Formula; Space group; Case; Functional; Remark; Highest Γ-point phonon frequency [cm-1]; experiment
B2O6SiSr; #148; -; MACE-MPA-0 (machine-learned potential); without LO-TO splitting; 1205; -
γ-CuTi; -; -; GAM; without LO-TO splitting; 311; -
ScIn2N3; P-3m1; -0.5% biaxial strain in the (0001) plane; r2SCAN; without LO-TO splitting; 609; -
PtSi; #221; on the lattice of RuSi; PET-MAD-S 1.6 (machine-learned potential); without LO-TO splitting; 248; -
Cd2Hg2MgSe5; #119; -; MACE-MPA-0 (machine-learned potential); without LO-TO splitting; 270; -
CaPtWO6; P312; -; HSE06; without LO-TO splitting; 794; -
FNa3Te; #221; +3.6% uniaxial strain along [111], other dimensions held; PBEsol; without LO-TO splitting; 216; -
InAl3P3As; Pmm2; at 4.5 GPa; r2SCAN+D4; without LO-TO splitting; 475; -
GeHf2; #140; -; r2SCAN; without LO-TO splitting; 248; -
SZn; #156; -1.5% biaxial strain in the (10-10) plane, other dimensions held; PET-OMAD-S+D3(BJ) (machine-learned potential); without LO-TO splitting; 369; unstrained SZn (F-43m): highest zone-centre phonon = 277 cm⁻¹ (Raman scattering at room temperature)
As2GaIn3N2; #8; +1% biaxial strain in the (010) plane; r2SCAN; without LO-TO splitting; 523; -
In3Al2As2Sb3; R3m; -; PBEsol; without LO-TO splitting; 331; -